r2SCAN+rVV10 predicts that the (100) NbNiSi surface [P4/nmm] (slab thickness = 3.5 Å) has a work function Φ of 4.3 eV.
hybrid DFT (HSE06) gives the point defect Pb_Al (site 1 of 2) in Al₂As₆BGa₃ [P1] (1 out of 4) a substitutional energy of 2.5 eV.
M05-2X predicts that the point defect Cr_Ag in AgCNO [Cmcm] (1 out of 8) (remark: doubtful) has a computed largest spacing between adjacent energy levels near the Fermi level of 2.284 eV and a computed HOMO-LUMO gap of 2.284 eV. In experiments on undoped AgCNO (Cmcm), the optical gap is 4.0 eV (optical).
DFT (r2SCAN) predicts that the neutral point defect Fᵢ in BaBiO₆Os [P312] (supercell of 27 atoms) has a DOS within ~0.4 eV of EF of 0.286 states/eV per atom, a DOS spin polarization near EF of 65.21 %, a total spin moment ms of the cell of 2 μB and a largest atomic spin magnetic moment of 0.390 μB.
TASK predicts that the (100) surface of BeZnS2 [Pmn21] (10.8 Å film) has an ionization potential (IP) of 6.6 eV.
hybrid DFT (HSE06) predicts that the (110) Cu₂InMn surface [Fm3̄m] (slab thickness = 8.6 Å) has a work function Φ of 4.3 eV.
optB88-vdW gives the (010) Bi₂Se₂Te surface [Immm] (slab thickness = 8.7 Å) an electron affinity (EA) of 5.1 eV.
BEEF-vdW gives Ni2B [I4/mcm] a DOS within ~0.4 eV of EF of 0.671 states/eV per atom.